First-principles data

Ga<sub>2</sub>AlSb<sub>3</sub> (Cm) (chemically ordered, Imm2) was studied in PET-MAD-S 1.6+D3(BJ) (machine-learned potential), where its atomic volume equals 28.6 Å³ per atom. InGaPSb (Pmm2) was studied in LDA, where its atomic volume equals 26.1 Å³ per atom. Within GFN1-xTB (tight binding), Ge5Si3 (R3m) (+3% biaxial strain in the (0001) plane) is found to have an atomic volume of 24.4 Å³ per atom. ZnSnN2 (R3m) was studied in PBE+D3(BJ), where its atomic volume equals 13.9 Å³ per atom. Within LDA, YAg4In (F-43m) (-0.5% biaxial strain in the (001) plane) is found to have an atomic volume of 18.7 Å³ per atom. Within PET-OMat-S (machine-learned potential), MgAl<sub>2</sub>CGe (P3m1) (uniaxial [0001] strain of +1.2%) is found to have an atomic volume of 15.7 Å³ per atom. Within RPBE+D3, LiHgB<sub>2</sub> (P-6m2) (external pressure of 6 GPa) is found to have an atomic volume of 12.6 Å³ per atom. Within non-SCC DFTB (tight binding), SiO2 (P6222) (at 4 GPa) is found to have an atomic volume of 12.7 Å³ per atom. Experimentally, SiO2 (P6222) at ambient pressure has a volume of 13.23 Å³/atom (diffraction). Ba<sub>2</sub>GeMoO<sub>6</sub> (P4/mmm) was studied in MACE-MPA-0 (machine-learned potential), where its atomic volume equals 13.5 Å³ per atom. Within PET-OMAD-S (machine-learned potential), TaNbS<sub>5</sub> (I4mm) (external pressure of 1 GPa) is found to have an atomic volume of 32.8 Å³ per atom. CrRh<sub>3</sub> (Pm-3m) was studied in PBEsol, where its atomic volume equals 13.1 Å³ per atom. Within PBE+D3(BJ), CdSnO2 (Imma) is found to have an atomic volume of 17.0 Å³ per atom.